Q: What does DFT (PBE) give for Pd2InAl3 in Fmm2 (remark: doubtful: it includes the strain energy of another functional's geometry)?
A: The formation energy per atom is -0.4 eV atom⁻¹.

Q: What does vdW-DF2 give for Ti4ZnSnC2 in P-6m2?
A: The volume is 15 Å^3/atom.

Task: estimate the DFT (PBEsol) result for CoIn3 in P42/mnm.
Answer: lattice constant a 6.759 Å, lattice parameter c 6.999 Å, mass density 8.381 g/cc and mean NN distance 2.580 Å
As measured, CoIn3 (P42/mnm) has a = 6.834, c = 7.092 Å (diffraction).

Q: What does HSE06@PBE give for PbHgSSe in R3m (external pressure of 1 GPa)?
A: The computed smallest direct gap is 1.217 eV.

Task: estimate the DFT (PBE) result for cubic perovskite LaAlO3.
Answer: volume 11 Å^3/atom
Experiment gives it a volume of 11.08 Å³/atom (diffraction).

Q: What does DFT (PBEsol) give for BaPbSn2O6 in Amm2?
A: The volume is 14 Å^3/atom.

Q: What does DFT (PBE) give for TiSi2O6 in C222?
A: The directional harmonic mean hole mass ⟨1/mh*⟩⁻¹ is 2.068 m₀.

Task: estimate the DFT (PBE) result for MnLi in Pm-3m (remark: not the ground state).
Answer: volume 15 Å^3/atom

Task: estimate the LAK result for a sheet of HgZnCl4.
Answer: E_vac − E_VBM 7.9 eV

Task: estimate the DFT (PBEsol) result for Sr2Mn2O5 in Pbam (opposite spins on successive (100) layers).
Answer: volume 12 Å^3/atom
When Sr2Mn2O5 (Pbam) is measured, the volume is 12.58 Å³/atom (diffraction).

Q: What does DFT (PBE) give for FePtPdNi in Pmmm?
A: The N(E) within ~0.2 eV of EF is 0.798 states/eV per atom, the spin polarization P close to the Fermi level is -54.63 % and the largest atomic spin magnetic moment is 3.232 μB.

Task: estimate the DFT (r2SCAN) result for AgSn in P3m1.
Answer: volume 22 Å^3/atom